First-principles data

When molybdenum mononitride (MoN) (space group P63mc) (P = 8 GPa) is calculated with PBE, the atomic volume is 11.5 Å^3/atom. When wurtzite SiGe (space group P63mc) is calculated with LDA, the atomic volume is 20.6 Å^3/atom. We ran PBEsol on K2O6TiW (space group P4/mmm) and found that its atomic volume is 12.0 Å^3/atom. When SSe8TeZn10 (space group Cm) (-1% isotropic strain within the (001) plane) is calculated with Stillinger-Weber (force field), the atomic volume is 22.8 Å^3/atom. We ran optB88-vdW on rock salt cadmium oxide and found that its atomic volume is 13.6 Å^3/atom. Experimentally, it has a volume of 12.94 Å³/atom (diffraction). We ran PBE+D3(BJ) on AgBr4Sc (space group P2/m) and found that its atomic volume is 28.2 Å^3/atom. When Cl3PSc2 (space group P4/mmm) ([110] axis strained uniaxially by +3%) is calculated with PW91, the atomic volume is 23.3 Å^3/atom. We ran PBE on BrFRb2 (space group P4/mbm) ([100] axis strained uniaxially by -1%) and found that its atomic volume is 32.1 Å^3/atom. We ran LDA on N7Ti4V3 (space group C2/m) ([100] axis strained uniaxially by +1%) and found that its atomic volume is 8.8 Å^3/atom. When B2Fe3Pt (space group Fmm2) is calculated with PBEsol, the atomic volume is 9.7 Å^3/atom. We ran SevenNet-0 (machine-learned potential) on cubic lead titanate (space group Pm-3m) (optimized from Pm-3m input geometry) and found that its atomic volume is 12.5 Å^3/atom. Experimentally, PbTiO3 (P4mm) has a volume of 12.68 Å³/atom (298 K, diffraction). When In3GaP4 (space group Pmmm) (at 4.5 GPa) is calculated with PW91, the atomic volume is 19.9 Å^3/atom. When tungsten digermanide (WGe2) (space group I4/mmm) is calculated with PET-MAD-S 1.6 (machine-learned potential), the atomic volume is 15.0 Å^3/atom. When BiSbSnTe4 (space group R3m) is calculated with rVV10, the atomic volume is 34.8 Å^3/atom. When HfO7Sr3Ti (space group I4mm) (+1% isotropic strain within the (110) plane) is calculated with r2SCAN, the atomic volume is 14.0 Å^3/atom. When L10 FeNi is calculated with PBEsol, the atomic volume is 10.7 Å^3/atom. In the lab, it shows a volume of 11.49 Å³/atom (diffraction). When RuSTe (space group Cm) is calculated with PBE, the atomic volume is 21.2 Å^3/atom. We ran PBE on La2LiNi3Tm (space group Cmcm) and found that its atomic volume is 20.7 Å^3/atom. We ran PBE on GeSiTiZr (space group Pmmm) and found that its atomic volume is 17.2 Å^3/atom. When titanium disulfide (TiS2) (space group P-3m1) (+1% isotropic strain within the (0001) plane) is calculated with GFN1-xTB (tight binding) (remark: doubtful: it relaxed to a cell whose proportions differ from the given one's by over 8%), the atomic volume is 17.6 Å^3/atom. Experimentally, unstrained TiS2 (P-3m1) has a volume of 19.14 Å³/atom (diffraction). We ran PET-MAD-S 1.6 (machine-learned potential) on nickel disilicide (NiSi2) (space group Fm-3m) (+1% isotropic strain within the (001) plane) and found that its atomic volume is 13.0 Å^3/atom. In the lab, unstrained NiSi2 (Fm-3m) shows a volume of 13.17 Å³/atom (diffraction). When TiPt3SSe7 (space group Pm) (at 2 GPa) is calculated with PBE+D3(BJ), the atomic volume is 19.3 Å^3/atom. We ran PBE on CuInSb2Zn (space group Pmmm) (P = 6 GPa) and found that its atomic volume is 21.6 Å^3/atom. We ran PBEsol on BaCa2F6 (space group P-3m1) (17% unlike-species pairs, P-3m1 ordering) and found that its atomic volume is 15.4 Å^3/atom.